Crystal, Symmetry, experimental value, Method, Volume [Å³/atom]
ZnPdF6, No. 148, volume 12.10 Å³/atom (diffraction), r²SCAN+rVV10, 12
CuZr4S8, No. 216, -, r2SCAN meta-GGA, 22
Nb3Al2N, No. 213, -, r2SCAN meta-GGA, 15
BaHgO2, No. 166, BaHgO2 (P6322): volume 20.59 Å³/atom (diffraction), r²SCAN+rVV10, 23